crystal	symmetry	system	theory	remark	result	expt.
tetragonal ordered Ge0.5Si2.5N4	I-4	sulfur-on-nitrogen substitution (next to 1 Ge and 2 Si), 1 in every 16 substituted	LAK	doubtful: it includes the strain energy of another functional's geometry	substitution energy E_sub 5.29 eV	-
rhombohedral Mg2Cu3Ag intermetallic	R-3m	-	PET-OMat-S (machine-learned potential)	-	θ_D^el 299.2 K	-
orthorhombic CdLi2SiO4	Pmn21	-	GGA-PBEsol	-	conduction-band effective mass 0.41 mₑ	-
In4S5Se	C2	neutral Se-on-S antisite (site 1 of 3), 40-atom cell	r2SCAN meta-GGA	-	mean radial displacement of the defect's first coordination shell (positive outward) 0.068 angstrom; maximum host-atom displacement 0.109 angstrom	-
LaAlH6	R-3m	neutral La vacancy, 64-atom cell	GGA-PBE	doubtful: the moment doesn't fit the electron count, so bands are partly filled on this k-mesh	total magnetic moment per cell 1.516 μB; largest local magnetic moment (spin contribution) 0.038 μB	-
(11-20) rhombohedral In5Sb4Bi surface	R3m	7.0 Å thick layer	GGA-PBEsol	-	surface energy γ 0.43 J/m²	-
monoclinic ordered Ga0.75Al0.25Sb	Cm	-	HSE06@PBE	-	computed minimum vertical band gap 0.873 eV	-
2H-CuGaO2	P63/mmc	(11-20) surface, 5.9 Å film	HSEsol	-	computed minimum vertical band gap 2.230 eV	bulk CuGaO2 (Pna21): band gap = 1.47 eV (powder, diffuse reflectance absorption edge)
boron phosphide	-	thin (110)-oriented layer, thickness ≈ 8 Å, N substituted for the outermost P	DFT-LDA	-	valence band maximum below the vacuum level 5.27 eV	-
(11-20) rhombohedral PbMgSSe surface	R3m	6.1 Å thick layer	GGA-PBEsol	doubtful: it includes the strain energy of another functional's geometry	surface energy γ 0.71 J/m²	-
LiAuSn intermetallic	-	thin (10-10)-oriented layer, thickness ≈ 8 Å, Sb substituted for the outermost Sn	GGA-PBEsol	-	computed E_gap 0.00 eV	-
(010) monoclinic Ge2NPO surface	Cc	9.3 Å thick layer	GGA-PBEsol	-	valence band maximum below the vacuum level 5.72 eV	-